formula & symmetry & system & lab value & functional & remark & result \\
\hline
In4PtSr(021) surface & Cmcm & - & - & r²SCAN & - & workfunction 3.27 eV \\
MgBeS2 & I-42d & - & - & r²SCAN+rVV10 & - & magnetization M 0.00 μ_B/atom \\
patronite VS4 & - & - & - & r²SCAN+rVV10 & - & thermal-conductivity-weighted median phonon mean free path at 300 K from r2SCAN BTE calculations 36.9 nm; τ_4ph⁻¹/τ_tot⁻¹ for heat-carrying modes (r2SCAN-BTE, T = 300 K) 11.0 % \\
RhBaP & P213 & - & - & r²SCAN & - & atomic volume 22.9 Å³ per atom \\
YZrB4 & P6/mmm & (10-13) surface & - & r²SCAN & - & workfunction 3.06 eV \\
hexagonal delafossite ScCuO2 & - & - & ScCuO2 (phase not stated): band gap = 3.5 eV & HSE06 & - & theoretical Eg 3.67 eV \\
Al3PtMg3Ge2 & P-62m & wavelength: 532, thickness: 10 & - & PBEsol, from the optical spectrum & - & plasma frequency ωp of the free electrons 4.33 eV \\
B1 InN & - & - & - & HSE06 & - & electron complexity factor (HSE06) 0.9; HSE06 electron effective mass along the lightest direction 0.11 mₑ; largest principal electron effective mass (HSE06) 0.11 mₑ; assured electron complexity factor (HSE06) 0.9; assured electron density-of-states effective mass (HSE06) 0.10 mₑ \\
Pd2AcGe2 & C2/c & - & - & GGA-PBEsol & - & E_form -0.80 eV atom⁻¹ \\
Hg5Te4S & R3m & - & - & HSEsol & - & D_calc 7.99 g cm⁻³; formation energy ΔEcp relative to the most competing phases 29 meV per atom \\
AgMgGaTe3 & Cc & - & - & r²SCAN+rVV10 & - & mean refractive index change per unit pressure -2.35 10⁻³ per GPa; largest stress-optical coefficient 52.8 per TPa; maximum acousto-optic figure of merit M2 for longitudinal waves 13.89 10⁻¹⁵ s³/kg; maximum n⁷p²/(ρv) for Brillouin scattering 163 10⁻⁹ m² s/kg \\
ZrYN2 & R-3m & - & - & phonons alone in PBEsol, at 300 K & - & electron mean free path at 300 K 10.0 nm \\
Sr3GeO & Pnma & - & volume = 25.73 Å³/atom (diffraction) & r²SCAN+rVV10 & - & atomic volume 25.4 Å³ per atom \\
cubic spinel In5AgS8(110) surface & F-43m & - & - & r²SCAN+rVV10 & - & surface formation energy 0.67 J m⁻² \\
NbYCa2O6 & P21/c & - & - & r²SCANh, of the electrons alone, at long wavelengths & - & birefringence δ 0.026; refractive index n 2.017 \\
γ-Ca2GeO4 & - & - & - & HSE06 & - & E_form -2.65 eV atom⁻¹ \\
LaP7 & P21/c & - & - & r²SCAN & - & r2SCAN electronic dielectric constant 12.72 \\
Sc2YN3 & P-3m1 & - & - & phonons at Γ and the response to a field (r²SCAN) & - & DC dielectric constant specified in the AMSET settings 59.2; effective POP energy 75 meV \\
Zn4B6O13 & I-43m & temperature: 300 & - & Boltzmann equation in PET-MAD, on a structure that the potential relaxed and DFT didn't & - & average phonon linewidth-to-frequency ratio at 300 K from the Boltzmann transport equation with a machine-learned interatomic potential 0.83 %; relative contribution of four-phonon processes to the scattering of heat-carrying modes at 300 K, from the Boltzmann transport equation with a machine-learned potential 3.9 % \\
CuRhBa2 & P63/mmc & - & - & r²SCAN+rVV10 & - & magnetization M 0.00 μ_B/atom \\
MgCu2GeTe4 & I-4 & - & - & r²SCAN & - & Δω = ω(compressed) − ω0 of the highest Raman-active mode at 1% linear compression 12.8 cm^-1 \\
K2HgSnSe4 & I-42m & - & - & HSEsol & without LO-TO splitting & highest optical phonon frequency at Γ 248 cm^-1 \\
GeS2 & P63mc & - & GeS2 (phase not stated): density = 3.01 g/cm³ & optB86b-vdW & - & D_calc 3.81 g cm⁻³; formation energy ΔEcp relative to the most competing phases 81 meV per atom \\
In2TeSe & R3m & - & - & r²SCAN+rVV10 & - & atomic volume 32.6 Å³ per atom \\
In4NiCa & Cmcm & compare: mixture & volume = 22.13 Å³/atom (diffraction) & LDA & - & volume V calculated within the local density approximation (LDA) 20.95 Å³ per atom; energy of formation ΔEf (DFT-LDA) -0.381 eV atom⁻¹ \\
Mg2Sn3O8 & P63mc & (10-13) surface & - & r²SCAN & may be polar & surface formation energy 1.25 J m⁻² \\
Al2Au4Ca & I4/mmm & - & - & r²SCAN & - & D_calc 11.47 g cm⁻³; formation energy ΔEcp relative to the most competing phases 29 meV per atom; cohesive energy of the solid 3.87 eV atom⁻¹; total density of states (TDOS) at EF 0.28 per eV per atom \\
Ti3Se2S4 & P3m1 & - & - & r²SCAN+D4 & - & G-modulus 26 GPa; E-modulus 62 GPa \\
RuGa2 & Fddd & - & formation enthalpy = -123 kJ/mol (give or take 0.017, by direct synthesis calorimetry) & r²SCAN+rVV10 & - & E_form -0.46 eV atom⁻¹ \\
orthorhombic GeS(100) surface & - & - & - & r²SCAN+D4 & - & surface formation energy 0.23 J m⁻² \\
SnMg2SiAs4 & I-4 & - & - & r²SCAN & - & D_calc 4.04 g cm⁻³; formation energy ΔEcp relative to the most competing phases 3 meV per atom; cohesive energy of the solid 3.26 eV atom⁻¹ \\
Lu4As2O9 & P1 & - & - & r²SCANh, of the electrons alone, at long wavelengths & - & birefringence δ 0.080; refractive index n 1.853 \\